DFT results

Crystal  Symmetry  Case  Theory  Remark  Result  experiment
cesium hexachloroplatinate  Fm$\bar{3}$m  -  PBEsol  -  calculated band gap 2.0 eV  optical gap = 2.16 eV (powder)
Ni  Fm-3m  (110) surface, 3.7 Å film  PBE  doubtful: it includes the strain energy of another functional's geometry  surface energy 2.6 J/m²  Ni (Fm-3m): mean surface energy = 1.81 J/m² (solid at melting point)
α-quartz GeO2  P3221  -  LDA  -  calculated smallest direct gap 3.466 eV  band gap = 6.6 eV (hexagonal, quartz type)
CuAl2-type FeZr$_{2}$  -  -  r2SCAN  -  lattice constant a 6.224 Å; lattice constant c 5.748 Å  a = 6.369, c = 5.591 Å (powder X-ray diffraction)
HfZr2NbTi4Si8  Pmm2  -  AM05  doubtful: it includes the strain energy of another functional's geometry  energy of formation -0.6 eV per atom  -
GaBP$_{2}$  P3m1  -  PET-MAD-S 1.6 (machine-learned potential)  -  shear modulus (Hill average) 80.72 GPa; Young's modulus (Hill average) 195.3 GPa; elastic constant C11 212.9 GPa; elastic constant C12 56.65 GPa; elastic constant C13 43.40 GPa; elastic constant C33 305.9 GPa  -
TaLi$_{2}$SbO$_{6}$ (11$\bar{2}$0)  R$\bar{3}$  t$_{film}$ = 5.2 Å  HSE06@PBE  -  ionization potential 7.9 eV  -
ordered Mg$_{0.2}$Zn$_{0.8}$S$_{0.2}$Se$_{0.8}$  R3m  neutral selenium vacancy (V$_\text{Se}$) (site 3 of 4), supercell of 30 atoms  LDA  -  calculated widest gap near the Fermi level 1.414 eV; calculated gap between filled and empty levels 1.414 eV  -
ordered GaSb$_{0.75}$As$_{0.25}$  P$\bar{4}$3m  -  PET-OMat-S (machine-learned potential)  -  volume 28 Å³ per atom  -
ordered W$_{0.5}$Mo$_{0.5}$N  P6$_{3}$/mmc  phosphorus incorporated on the nitrogen sublattice (P$_\text{N}$), 1 out of 16  LDA  -  density of states within about 0.4 eV of the Fermi level 0.399 states/eV per atom  -
hafnium(IV) nitride  I$\bar{4}$3d  -  HSE06@PBE  -  calculated band gap 3.0 eV  Hf3N4 (cubic Th3P4 type, I-43d): band gap = 1.8 eV (nearly direct; spectroscopy combined with theory, soft X-ray spectroscopy)
copper(I) iodide-V  -  -  LDA  -  mean electron mass 0.20 electron masses  CuI (F-43m): electron mass = 0.33 m_e
matlockite-type PbFBr (100)  -  t$_{film}$ = 10.4 Å  rev-vdW-DF2  -  electron affinity 3.4 eV  -
ordered GaTe$_{0.25}$Se$_{0.75}$  Cm  -  PBE0@PBE  -  calculated band gap 2.0 eV  -
ZrGeSb  P4/nmm  -  PBEsol  -  density of states within about 0.2 eV of the Fermi level 0.344 states/eV per atom  -
Al  -  (111) film, about 12 Å thick  LDA  -  work function 4.2 eV  -
TiNbCN  P4/mmm  -  PBEsol  -  lattice constant a 3.077 Å; lattice constant c 4.320 Å  -
TiZr$_{2}$Se$_{6}$  C2/m  two-dimensional crystal, number of layers: 2  LDA  -  work function 5.6 eV  -
ordered Sn$_{0.5}$Ge$_{0.5}$O$_{2}$ (010)  Cmmm  t$_{film}$ = 16.4 Å  r2SCAN  -  ionization potential 7.6 eV  -
Nb$_{2}$Hf$_{3}$C$_{5}$  R$\bar{3}$m  scandium incorporated on the hafnium sublattice (Sc$_\text{Hf}$) (site 1 of 2), 16.7% Sc-doped  PBEsol  -  density of states within about 0.4 eV of the Fermi level 0.260 states/eV per atom  -
Ge$_{3}$C  P6$_{3}$mc  neutral germanium vacancy (V$_\text{Ge}$) (next to 3 C), supercell of 32 atoms  AM05  doubtful  density of states within about 0.4 eV of the Fermi level 0.196 states/eV per atom  -
ordered In$_{0.8}$Ga$_{0.2}$As (100)  Imm2  t$_{film}$ = 8.6 Å  SCAN  -  electron affinity 4.1 eV  -
lithium thiogallate (110)  I$\bar{4}$2d  t$_{film}$ = 8.0 Å  PBE  -  ionization potential 6.3 eV  -
TiZrPbSrO$_{6}$ (100)  I$\bar{4}$  t$_{film}$ = 5.7 Å  revPBE  doubtful: it includes the strain energy of another functional's geometry  surface energy 0.6 J/m²  -
Bi4ZnCdS8  I-4  -  PET-OMAD-S (machine-learned potential)  -  energy of formation -0.4 eV per atom  -
pyrite-type nickel disulfide (110)  -  t$_{film}$ = 3.9 Å  revPBE  -  ionization potential 5.3 eV  -
B32 CdLi (111)  -  t$_{film}$ = 3.9 Å  WC  doubtful: it includes the strain energy of another functional's geometry  surface energy 0.6 J/m²  -
PbSb$_{2}$Te$_{4}$  R$\bar{3}$m  two-dimensional crystal, 1-layer-thick film  r²SCAN+rVV10  -  energy of formation -0.2 eV per atom  -
Sn$_{2}$CdAu (10$\bar{1}$0)  P$\bar{3}$m1  t$_{film}$ = 11.7 Å  PBEsol  -  surface energy 0.6 J/m²  -
delafossite CuLaO$_{2}$ (10$\bar{1}$0)  R$\bar{3}$m  t$_{film}$ = 6.7 Å  r²SCAN+D4  -  calculated band gap 0.4 eV  -
iron(II) sulfide  -  lithium incorporated on the iron sublattice (Li$_\text{Fe}$) in a sheet, 25% Li-doped  PBE  doubtful  work function 4.9 eV  -
zinc-blende cadmium telluride (110)  F$\bar{4}$3m  t$_{film}$ = 4.6 Å  PBEsol  -  ionization potential 5.4 eV  ionisation energy = 5.79 eV (single crystal, (110) face, 1x1 surface)